First-principles data

Formula; Symmetry; System; Functional; Volume [Å³/atom]; measured
Mg2Cd2SeTe3; No. 8; -1.6% uniaxial strain along [001]; DFT-r2SCAN; 32; -
CuSnO2; P4mm; -; PBE+D3(BJ); 15; -
Zr4CN3; No. 221; -; PET-OMat-S (machine-learned potential); 12; -
ordered Sn0.5Ge0.5O2; No. 65; +2% biaxial strain in the (001) plane; rigid-ion Morse (force field); 11; -
lead zirconate titanate 50/50; No. 123; at 3 GPa; DFT (LDA); 13; -
Al5B2N7; No. 160; -; DFT-r2SCAN; 9; -
HfVRuN3; P3m1; at 4.5 GPa; MACE-MPA-0 (machine-learned potential); 10; -
ordered Cd0.5Mg0.5Se; No. 187; -; rev-vdW-DF2; 30; -
orthorhombic tridymite (SiO2); C2221; +1% uniaxial strain along [100]; non-SCC DFTB (tight binding); 14; unstrained SiO2 (C2221): volume 15.08 Å³/atom (diffraction)
Ga2Al2Sb3As; Pm; -; DFT-PBE; 28; -
Al2PAs; Cm; -; DFT-PBE; 22; -
V2MoN3; No. 71; -; DFT-PBE; 9; -
Be2Zn3S4Se; No. 160; -; DFT-PBEsol; 18; -
Bi2Sb2As3Br3; No. 8; -2.4% uniaxial strain along [010]; PBE+D3(BJ); 28; -
ReWMo2O12; No. 107; -1.2% uniaxial strain along [001]; MACE-MPA-0 (machine-learned potential); 14; -
ordered SnS1.5Se0.5; No. 156; +0.5% biaxial strain in the (0001) plane; PBEsol+D3(BJ); 22; -
Mg2PdZn; No. 123; -3% uniaxial strain along [110]; DFT (LDA); 16; -
theta-aluminum(III) oxide; -; -; SevenNet-0+D3(BJ) (machine-learned potential); 9; volume 9.37 Å³/atom (diffraction)
h-boron nitride; No. 194; -; GFN1-xTB (tight binding); 9; volume 9.04 Å³/atom (diffraction)
RbZr2PCl6; No. 123; -; PET-OMat-S (machine-learned potential); 27; -
lead ferrotantalate; No. 225; spins alternating (111) planes; DFT-r2SCAN; 13; -
In4PAs2Sb; No. 6; -; MACE-MPA-0 (machine-learned potential); 30; -
FePtPd2; Fm-3m; -; PET-OMat-S (machine-learned potential); 15; -
cubic aluminium arsenide; -; -; PET-OMat-S (machine-learned potential); 24; volume 22.67 Å³/atom (diffraction)
PtCu6; No. 166; -3% biaxial strain in the (0001) plane; DFT-r2SCAN; 12; -
ordered Ga0.5Al0.5As; No. 156; -; PBE+D3(BJ); 23; -
nickel monoselenide; No. 225; at 3 GPa; DFT-r2SCAN; 15; NiSe (P63/mmc) at ambient pressure: volume 15.51 Å³/atom (diffraction)
Hg2SnSe2Te; P3m1; at 1.5 GPa; DFT-PBE; 26; -
ScCu2; I4/mmm; -; PET-OMAD-S (machine-learned potential); 15; -
SnSiO4; P21/c; -; MACE-MPA-0 (machine-learned potential); 10; -
MoReSe4; No. 187; at 1.5 GPa; rev-vdW-DF2; 20; -
ReO3-type tungstia; -; -3% uniaxial strain along [110]; DFT-PBEsol; 14; unstrained WO3 (P21/c): volume 13.22 Å³/atom (diffraction)